DFT results

cadmium metaarsenate [P$\bar{3}$1m, No. 162], V$_{\mathrm{As}}^{×}$, 27-atom simulation cell by DFT-LDA => total spin magnetic moment of the cell 5 Bohr magnetons, largest single-site spin moment (m$_{max}$) 0.624 Bohr magnetons
Ga$_{4}$In$_{3}$P$_{2}$As$_{5}$ [R3m, No. 160] by r2SCAN meta-GGA => heat of formation -0.40 eV atom⁻¹
Al$_{2}$InSc$_{2}$N$_{5}$ [Imm2, No. 44] by SevenNet-0 (machine-learned potential) => heat of formation -1.12 eV atom⁻¹
Cd$_{3}$Au [Pm$\bar{3}$m, No. 221] by DFT (PBEsol) => lattice parameter a 4.249 angstrom, density ρ 11.56 g/cm3, mean distance to the closest neighbouring atom 3.005 angstrom, separation of the closest pair of atoms 3.005 angstrom; vs observed: Cd3Au (Cu3P type, P63cm): density 10.88 g/cm³ (X-ray density, X-ray diffraction)
Ga$_{4}$PN$_{3}$ [P$\bar{4}$3m, No. 215], N$_{\mathrm{P}}^{×}$, 64-atom simulation cell by DFT-LDA => calculated energy separation between the highest filled and lowest empty states 0.000 eV
rhombohedral bismuth triiodide, isolated sheet, 1 ML by DFT-LDA => calculated E$_{g}$ 2.44 eV; vs observed: BiI3 (6-layer polytype, R-3): band gap 2.8 eV (film, 1 layer, scanning tunnelling spectroscopy)
Al$_{4}$As$_{3}$Sb [Cm, No. 8], +1.2% biaxial strain in the (10$\bar{1}$0) plane, indexed on the ordered cell by DFT (PBE) => calculated width of the largest electronic gap close to E$_{F}$ 0.563 eV, calculated energy separation between the highest filled and lowest empty states 0.563 eV
W2Mo [Cmme], (110) surface, 5.1 Å film by DFT-LDA => work function Φ 4.54 eV
Ta [Pm-3n], (001) surface, 5.9 Å film by PBE+rVV10L => electronic DOS in a window of about ±0.2 eV centered on the Fermi energy 1.804 states/eV per atom
CdZnHg$_{3}$SeTe$_{4}$ [Cm, No. 8] by r2SCAN meta-GGA => ΔH$_{mix}$ relative to Hg$_{3}$Zn$_{2}$SeTe$_{4}$ (Cm) and Hg$_{3}$Cd$_{2}$SeTe$_{4}$ (Cm) -2.776 meV per atom
2H-WSSe, isolated sheet, number of layers: 3 by r²SCAN+D3(BJ) (remark: doubtful) => EA 5.39 eV
rhenium nitride tetrachloride [I4, No. 79], C$_{\mathrm{N}}$, 1/4 substitution by rev-vdW-DF2 (remark: doubtful) => total spin magnetic moment of the cell 0.342 Bohr magnetons, largest single-site spin moment (m$_{max}$) 0.045 Bohr magnetons
MnFeNi2 [I-4m2], (100) surface, 5.3 Å film by r2SCAN meta-GGA (remark: doubtful) => spin polarization near E$_{F}$ -50.32 %
alpha-tungsten disilicide, (001) surface, film 3.9 angstroms in thickness by DFT-LDA => electronic DOS in a window of about ±0.2 eV centered on the Fermi energy 1.137 states/eV per atom
GeSi$_{4}$ [R$\bar{3}$m, No. 166], Al$_{\mathrm{Si}}$ (site 2 of 4), 1/24 substitution by DFT-LDA => calculated energy separation between the highest filled and lowest empty states 0.000 eV
Ga$_{3}$In$_{2}$As$_{5}$ [R3m, No. 160] by PET-MAD-S 1.6 (machine-learned potential) => volume 25.1 Å³/atom